DFT results

Task: estimate the an optimally tuned hybrid with spin-orbit coupling result for ordered LiGa0.25Al0.75TeSe (P1, No. 1).
Answer: computed electronic band gap 3.44 eV

Q: What does DFT (r2SCAN) give for calcium bismuth oxide (Ca4Bi2O) (I4/mmm, No. 139)?
A: The mass density is 5.33 g/cm^3, the decomposition energy (negative if stable) is -59 meV/atom and the atomization energy per atom is 3.98 eV per atom.

Q: What does DFT (r2SCAN) give for cesium lanthanum sulfide (CsLaS2) (R-3m, No. 166)?
A: The mass density is 4.24 g/cm^3 and the atomization energy per atom is 4.81 eV per atom.

Task: estimate the r²SCAN+rVV10 result for UO2Cl2 (Pnma, No. 62).
Answer: V/N 20.7 A^3/atom
Experimentally, it has a volume of 20.99 Å³/atom (diffraction).